When Li2SnO3 (β, C2/c) is measured, the density is 4.98 g/cm³ (single crystal, X-ray density, X-ray diffraction). Calculations on Li2SnO3 [Cmc21] with PBEsol yield a cell length a of 10.04 Å, a b of 5.599 Å, a c-axis length of 5.089 Å, a crystallographic density D_x of 4.191 g/cm³, a mean nearest-neighbour (NN) spacing of 1.942 Å and a shortest interatomic distance d_min of 1.924 Å.
Calculations on Ge substituting for Al (site 2 of 3) in TiCu6Al6 [C2/m] (1 in 12) with r2SCAN yield a cell length a of 9.753 Å, a b of 8.411 Å, a c-axis length of 5.009 Å, an average distance from the impurity site to the 14 nearest atoms of 2.814 Å and a lattice volume change on a per-atom basis of 0.221 %.
With r2SCAN+D3(BJ), we obtain for Nb2SSe3 [#187] a cell length a of 3.425 Å and a c-axis length of 25.46 Å.
Calculations on IrInO4 [#14] with r2SCAN yield a cell length a of 5.708 Å, a b of 4.698 Å and a c-axis length of 5.534 Å.
With r2SCAN, we obtain for the point defect In_Ge in CaRh2GeP [#107] (11.1% In) a cell length a of 4.062 Å, a c-axis length of 10.28 Å, an average distance from the impurity site to the 5 nearest atoms of 2.618 Å and a lattice volume change on a per-atom basis of 1.290 %.
Calculations on the point defect Co_Ti in cubic SrTiO3 (1 in 8) with r2SCAN yield a cell length a of 3.902 Å.
Calculations on CrCo3 [#221] with PBEsol yield a cell length a of 3.443 Å, a mean nearest-neighbour (NN) spacing of 2.435 Å and a mean interatomic distance between cobalt and its 12 nearest neighbouring atoms of 2.435 Å.
Calculations on the point defect Cd_Zn in BeZnI4 [#23] (1 in 8) with HSE06+D3 yield a cell length a of 6.313 Å, a b of 6.483 Å, a c-axis length of 11.61 Å, an average distance from the impurity site to the 4 nearest atoms of 2.792 Å and a lattice volume change on a per-atom basis of 0.922 %.
With r2SCAN, we obtain for H substituting for O in rutile GeO2 [P42/mnm] (1 in 16) a cell length a of 4.466 Å, a c-axis length of 2.878 Å, an average distance from the impurity site to the 3 nearest atoms of 1.939 Å and a lattice volume change on a per-atom basis of 2.780 %.
With r2SCAN, we obtain for Si substituting for S (site 4 of 5) in ZnS [Cm] (1 in 20) a cell length a of 6.580 Å, a b of 3.799 Å, a c-axis length of 15.91 Å, an average distance from the impurity site to the 4 nearest atoms of 2.398 Å and a lattice volume change on a per-atom basis of 0.598 %.
With r2SCAN, we obtain for half-Heusler ZrIrAs a cell length a of 6.123 Å.
When TbIr2Si2 (I4/mmm) is measured, a = 4.04, c = 9.94 Å (diffraction). Calculations on TbIr2Si2 [#139] with PBEsol yield a cell length a of 4.036 Å, a c-axis length of 9.907 Å, a crystallographic density D_x of 12.34 g/cm³, a mean nearest-neighbour (NN) spacing of 2.529 Å and a shortest interatomic distance d_min of 2.388 Å.
Calculations on the point defect Te_Se (site 2 of 4) in wurtz-kesterite Li2ZnSnSe4 (1 in 16) with HSE06 yield a cell length a of 6.781 Å, a b of 7.104 Å, a c-axis length of 10.83 Å, an average distance from the impurity site to the 4 nearest atoms of 2.703 Å and a lattice volume change on a per-atom basis of 1.476 %.
With r2SCAN, we obtain for the point defect Au_Pd (next to 3 Ge and 9 Pd) in Pd25Ge9 [#147] (1 in 25) a cell length a of 7.417 Å, a c-axis length of 10.68 Å, an average distance from the impurity site to the 12 nearest atoms of 2.796 Å and a lattice volume change on a per-atom basis of 0.648 %.
With r2SCAN, we obtain for InPO4 [#82] a cell length a of 5.211 Å and a c-axis length of 7.652 Å.
With HSE06, we obtain for Hf substituting for Bi (site 2 of 2) in Y3BiO7 [P-1] (1 in 4) a cell length a of 6.456 Å, a b of 6.489 Å, a c-axis length of 7.598 Å, an average distance from the impurity site to the 6 nearest atoms of 2.087 Å and a lattice volume change on a per-atom basis of -0.716 %.
With r2SCAN, we obtain for Zn substituting for Ga (next to 3 As and 1 Sb) in In2GaAs2Sb [P1] (1 in 6) a cell length a of 4.296 Å, a b of 8.656 Å, a c-axis length of 9.693 Å, an average distance from the impurity site to the 4 nearest atoms of 2.547 Å and a lattice volume change on a per-atom basis of -0.495 %.
Calculations on ZrTi6Sb6 [#191] with r2SCAN yield a cell length a of 5.676 Å, a c-axis length of 9.308 Å, a crystallographic density D_x of 7.091 g/cm³, a mean nearest-neighbour (NN) spacing of 2.852 Å and a shortest interatomic distance d_min of 2.833 Å.
Calculations on the point defect Ni_Si (10-fold site) in RuIr3Si2 [#26] (6.25% Ni) with r2SCAN yield a cell length a of 3.990 Å, a b of 7.568 Å, a c-axis length of 5.285 Å, an average distance from the impurity site to the 10 nearest atoms of 2.604 Å and a lattice volume change on a per-atom basis of -0.186 %.
Calculations on Mg3AuZn2 [P4/mmm] with r2SCAN yield a cell length a of 3.302 Å, a c-axis length of 9.542 Å, a crystallographic density D_x of 6.396 g/cm³, a mean nearest-neighbour (NN) spacing of 2.815 Å and a shortest interatomic distance d_min of 2.807 Å.
Calculations on Au substituting for Pt (site 1 of 4) in Pt7In3 [P-1] (1 in 21) with r2SCAN yield a cell length a of 4.074 Å, a b of 5.738 Å, a c-axis length of 7.573 Å, an average distance from the impurity site to the 12 nearest atoms of 2.872 Å and a lattice volume change on a per-atom basis of 0.499 %.
Measurements on USb2O6 (C2/m) find a = 13.49, b = 4.003, c = 5.142 Å (crystal structure determination, on the paper's own axes). With r2SCAN+D3(BJ), we obtain for USb2O6 [#12] a cell length a of 13.57 Å, a b of 3.978 Å, a c-axis length of 5.090 Å, a crystallographic density D_x of 7.195 g/cm³, a mean nearest-neighbour (NN) spacing of 1.935 Å and an interaxial angle β in the conventional cell of 104.0 °.
Calculations on the point defect Rh_Nb in ferroelectric LiNbO3 [#161] (1 in 8) with r2SCAN yield a cell length a of 5.121 Å, a c-axis length of 13.81 Å, an average distance from the impurity site to the 6 nearest atoms of 1.967 Å and a lattice volume change on a per-atom basis of -1.153 %.
With r2SCAN+D3(BJ), we obtain for WVS3Te [#156] a cell length a of 3.263 Å and a c-axis length of 25.25 Å.
Calculations on ScAu8Ag2 [#12] with r2SCAN yield a cell length a of 14.97 Å, a b of 4.105 Å, a c-axis length of 6.546 Å, a crystallographic density D_x of 15.73 g/cm³, a mean nearest-neighbour (NN) spacing of 2.889 Å and an interaxial angle β in the conventional cell of 105.4 °.
Calculations on the point defect Cu_Co in CoNiSi4 [#59] (1 in 4) with r2SCAN yield a cell length a of 3.790 Å, a b of 5.363 Å, a c-axis length of 7.567 Å, an average distance from the impurity site to the 8 nearest atoms of 2.369 Å and a lattice volume change on a per-atom basis of 1.446 %.
With PBEsol, we obtain for the point defect Ru_Fe (site 1 of 4) in Nb3CrFe8 [#8] (1 in 24) (remark: doubtful) a cell length a of 8.149 Å, a b of 4.700 Å, a c-axis length of 8.173 Å, an average distance from the impurity site to the 6 nearest atoms of 2.396 Å and a lattice volume change on a per-atom basis of 1.282 %.
Calculations on the point defect P_C (site 4 of 8) in TiSi3C4 [#156] (3.12% P) with r2SCAN yield a cell length a of 3.147 Å, a c-axis length of 20.88 Å, an average distance from the impurity site to the 4 nearest atoms of 2.153 Å and a lattice volume change on a per-atom basis of 1.842 %.
With r2SCAN, we obtain for the point defect Mg_Zn in Hf4ZnN3 [#194] (1 in 6) a cell length a of 3.205 Å, a c-axis length of 24.57 Å, an average distance from the impurity site to the 12 nearest atoms of 3.102 Å and a lattice volume change on a per-atom basis of 1.012 %.
Calculations on Ge substituting for V in MgCuVO4 [Cmcm] (1 in 6) with PBEsol yield a cell length a of 5.676 Å, a b of 8.565 Å, a c-axis length of 6.290 Å, an average distance from the impurity site to the 4 nearest atoms of 1.767 Å and a lattice volume change on a per-atom basis of 0.297 %.
Calculations on the point defect Ga_Hg in Cu2HgSiSTe3 [#8] (1 in 4) with r2SCAN yield a cell length a of 8.511 Å, a b of 8.486 Å, a c-axis length of 7.012 Å, an average distance from the impurity site to the 4 nearest atoms of 2.729 Å and a lattice volume change on a per-atom basis of -0.429 %.
Calculations on a slab model of the (11-20) surface of MgSc2Au4In (about 12 Å thick ({110} on the underlying cubic axes)) with PBEsol yield a cell length a of 8.129 Å, a b of 8.160 Å, a mean nearest-neighbour (NN) spacing of 2.801 Å and a thickness t measured between outermost atomic centres of 9.581 Å.